First-principles data

Calculations on Ba2FInO3 in P4/nmm (-2% biaxial strain in the (001) plane) with LDA yield a computed minimum direct band gap of 2.938 eV.
With rVV10, we obtain for F4N2Ta in P-1 (remark: without LO-TO splitting) a maximum zone-center phonon frequency (no LO-TO splitting) of 2318 cm⁻¹.
With WC, we obtain for AuGe2NiY in I-4m2 (on the lattice of YCuNiGe2) a computed energy gap of 0.00 eV.
In experiments on CsNO3 (P31), the formation enthalpy is -118.11 kcal/mol (298 K). With RPA@r2SCAN, we obtain for CsNO3 in R32 (remark: doubtful: it includes the strain energy of another functional's geometry) a formation enthalpy of -0.96 eV per atom.
With HISS, we obtain for In3LaPt in I4mm (+2% biaxial strain in the (001) plane, other dimensions held) a computed energy gap of 0.00 eV.
Calculations on S3SeSnV in P3m1 with PBEsol+DMFT yield a highest long-lived on-site d-electron moment in the paramagnetic (PM) phase of 1.014 μ_B, a maximum equal-time d-shell moment of 1.984 μ_B and a mass enhancement m*/m of 1.958.
With GGA-PBEsol, we obtain for ZrNiSb in P63mc (on the lattice of TiNiSb) a ρ0 × λ (∥ c) of 10.24 10⁻¹⁶ Ω m².
With GGA-PBEsol, we obtain for GeZr2 in P4/nmm an elastic stiffness constant C33 of 280.1 GPa, an elastic stiffness constant C44 of 70.36 GPa and an isotropic Poisson ratio (VRH) of 0.288.
Calculations on ordered Cd0.25Zn0.75Se0.5S0.25Te0.25 in Cm with GGA-PBEsol yield a polycrystalline transverse sound velocity of 2.061 km/s and a θD from elastic constants of 237.6 K.
With GGA-PBEsol, we obtain for Mg3HgO4 in P-43m a volume of 13.1 A^3/atom.
Calculations on BeSTeZn in Pm with r2SCAN+SOC yield a harmonic average of the effective mass of holes over crystal directions of 0.334 m0 and a mixing enthalpy with respect to Pmn21 BeZnTe2 and Pmn21 BeZnS2 of 85.84 meV atom⁻¹.
Measurements on unstrained MgGeO3 (Pbca) find an optical gap of 5.68 eV (polycrystal, 295 K, diffuse reflectance). Calculations on ilmenite-type magnesium metagermanate in R-3 (-0.5% uniaxial strain along [0001]) with r²SCAN yield a computed energy gap of 4.80 eV.